Computed values

Crystal, Symmetry, Case, expt., Functional, Remark, Result
Cd6S3Se2Te, P31m, -, -, PET-OMat-S (machine-learned potential), without LO-TO splitting, highest zone-center phonon 246 cm-1
KNa2Ag3SbP, R3m, -, -, DFT (r2SCAN), -, lowest optical phonon at the zone centre (negative if imaginary) 51.58 cm⁻¹
Ti2PdCoZn2In2, P-4m2, -, -, r2SCAN+rVV10, -, volume 15 Å³/atom
Si3C, Imm2, -, -, DFT (r2SCAN), -, density of states within about 0.2 eV of the Fermi level 0.093 states/eV per atom
CaCu4P2, R-3m, -, -, r2SCAN+SOC, -, formation energy -0.5 eV/atom
TaNbV2C2, P3m1, -, -, TPSS, -, volume 12 Å³/atom
SrLaGe4, I-4m2, -, -, DFT (r2SCAN), -, theoretical band gap 0.0 eV
Zn5S2Se2Te, R3m, -, -, DFT (r2SCAN), -, lattice constant a 3.992 Å; lattice constant c 49.00 Å; density 4.983 g/cm³; mean distance to the nearest neighbour 2.403 Å; shortest distance from Zn to its first shell of neighbours 2.317 Å; longest distance from Zn to its first shell of neighbours 2.634 Å
KNaOsO4, I-4, -, -, MACE-MPA-0 (machine-learned potential), doubtful: it relaxed to a cell whose proportions differ from the given one's by over 8%, shear modulus (Hill average) 2.93 GPa; Young's modulus (Hill average) 7.66 GPa; elastic constant C11 15.48 GPa; elastic constant C12 -3.52 GPa; elastic constant C13 4.99 GPa; elastic constant C33 22.39 GPa
Al2TeSe4, I4/m, -, -, PET-MAD-S 1.6 (machine-learned potential), -, lowest optical phonon at the zone centre (negative if imaginary) 97.40 cm⁻¹; mean lattice thermal conductivity at 300 K 4.427 W/(m K); lattice thermal conductivity across the c axis at 300 K 3.802 W/(m K); lattice thermal conductivity along the c axis at 300 K 5.676 W/(m K); mean lattice thermal conductivity at 300 K with a single isotope of each element 4.542 W/(m K)
CaZnGa2Al, I-4m2, ε_biax = +1.5% in the (001) plane, -, DFT-PBEsol, -, lowest optical phonon at the zone centre (negative if imaginary) 76.65 cm⁻¹
CuAu-ordered CuInS2, P-4m2, -, CuInS2 (I-42d): volume = 21.20 Å³/atom (diffraction), hybrid DFT (HSE06), -, volume 22 Å³/atom